hybrid DFT (HSE06) predicts that Mn1 Tl12 (Im-3, cubic) has a mean atomic volume of 29.5 Å^3/atom. DFT-PBEsol gives Al3NAs2 (I-4m2) a mean atomic volume of 17.7 Å^3/atom. hybrid DFT (HSE06) gives Ga2 In1 N4 Sb1 (R3m, rhombohedral) a mean atomic volume of 13.8 Å^3/atom. PET-OMAD-S (machine-learned potential) predicts that Cs2H2S (I4/mmm) has a mean atomic volume of 25.5 Å^3/atom. PET-OMAD-S (machine-learned potential) gives Ru1 Si2 V5 (P-4m2, tetragonal) a mean atomic volume of 12.5 Å^3/atom. hybrid DFT (HSE06) predicts that Al1 Ga1 In2 P2 Sb2 (Cm, monoclinic) (under biaxial strain of -0.8% in the (010) plane) has a mean atomic volume of 26.8 Å^3/atom. DFT-PBEsol predicts that Fe3 Ga1 Ge2 (Cmmm, orthorhombic) has a mean atomic volume of 13.9 Å^3/atom. TM gives HfAg2 (P4/nmm) (at 7.5 GPa) a mean atomic volume of 17.5 Å^3/atom. As measured, WCo3 (P63/mmc) has a volume of 11.69 Å³/atom (diffraction). PET-OMat-S (machine-learned potential) predicts that D019 WCo3 (P63/mmc) has a mean atomic volume of 11.5 Å^3/atom. hybrid DFT (HSE06) gives Hf1 Li3 Se6 Zr2 (P-31m, trigonal) a mean atomic volume of 19.8 Å^3/atom. hybrid DFT (HSE06) predicts that B1 C4 Cu1 N4 (P-43m, cubic) (-1.5% axial strain in the [001] direction) has a mean atomic volume of 16.0 Å^3/atom. DFT (LDA) predicts that Ga1 O1 Ti2 (R3m, rhombohedral) has a mean atomic volume of 12.2 Å^3/atom.